DFT results

Calculations on Sc3MoRu2 intermetallic in #123 with r2SCAN meta-GGA yield a ρ of 7.016 g cm⁻³, an average nearest-neighbour interatomic distance of 2.763 Å, an a-axis length of 3.163 Å, a unit-cell edge length c of 10.24 Å and a ⟨d⟩ from the Sc site to its 8 NNs of 2.817 Å. With r2SCAN meta-GGA, we obtain for orthorhombic CdP2 a ρ of 4.134 g cm⁻³, an average nearest-neighbour interatomic distance of 2.295 Å, an a-axis length of 9.937 Å, a cell length b of 5.429 Å, a unit-cell edge length c of 5.193 Å and a ⟨d⟩ from the Cd site to its 4 NNs of 2.590 Å. When it is measured, the density is 4.19 g/cm³ (α, single crystal, directly measured density) and a = 9.9, b = 5.408, c = 5.171 Å (diffraction, on the paper's own axes).